Computed values

formula & symmetry & system & experimental value & theory & result \\
\hline
PbTlHf4B6 & P3m1, trigonal & (0001) surface & - & r²SCAN & surface energy 0.33 J m⁻² \\
Al3CuPN5 & P-42_1m, tetragonal & - & - & r²SCAN+rVV10 & theoretical density 4.08 g/cc; decomposition energy ΔE_d (compound minus competing phases) 14 meV/atom; cohesive energy (E_coh) 5.46 eV/atom \\
calcio-olivine (Ca2SiO4) & - & - & Ca2SiO4 (P21/c): bulk modulus 103 GPa (powder) & r²SCAN & bulk modulus B 99 GPa \\
TcNi7La8N24 & Pm, monoclinic & - & - & a learned potential, on a structure that the potential relaxed and DFT didn't & mean atomic volume of the structure optimised with a machine-learned potential and not with DFT 16.08 Å³/atom; MLFF formation energy E_form of the MLFF-optimised structure without DFT re-optimisation -0.406 eV/atom; MLIP energy above competing phases (MLIP-relaxed structure, no DFT relaxation) 219 meV/atom \\
SnTe2 & P-3m1, trigonal & - & - & rev-vdW-DF2 & theoretical density 6.61 g/cc; decomposition energy ΔE_d (compound minus competing phases) 70 meV/atom; DOS at the Fermi level 0.55 per eV per atom \\
Mo16Mg8O31F & Cm, monoclinic & - & - & r²SCAN+U & bulk modulus B 155 GPa \\
Ga6Pd7Na4 & Im-3m, cubic & - & - & r²SCAN & bulk modulus B 83 GPa \\
willemite (Zn2SiO4) & - & - & - & r²SCAN+rVV10, averaged at 300 K & average hole effective mass 4.99 m_0 \\
4H-GaN & - & - & GaN (2H, P63mc): band gap 3.44 eV (direct); GaN (hexagonal, P63mc): band gap 3.4 eV; GaN (wurtzite, P63mc): density 6.1 g/cm³ (300 K) & HSE06 & theoretical minimum vertical gap between the valence and conduction bands 3.10 eV; theoretical fundamental gap including spin–orbit effects 3.09 eV; theoretical density 6.11 g/cc; decomposition energy ΔE_d (compound minus competing phases) -550 meV/atom \\
anatase TiO2 & - & - & - & r²SCAN+U & net spin moment 0.00 Bohr magnetons per atom \\
SnBe8Mg3Te12 & P1, triclinic & - & - & HSEsol & atomic volume 25.4 Å³/atom \\
LaAgSb2 & P4/nmm & (103) surface & - & r²SCAN+rVV10 & surface energy 0.96 J m⁻² \\
YLa3Si4O13 & P-1, triclinic & - & - & r²SCAN & enthalpy of formation -3.38 eV/atom \\
MoTiHf & P3m1, trigonal & - & - & r²SCAN & enthalpy of formation -0.01 eV/atom \\
CaLaAlGeTe2 & R-3m & (0001) surface & - & r²SCAN+rVV10 & surface energy 0.14 J m⁻² \\
SnCd2S4 & I-4, tetragonal & (001) surface & - & r²SCAN+rVV10 & ionisation potential from a semi-local functional 6.12 eV; electron affinity (semilocal DFT) 4.28 eV \\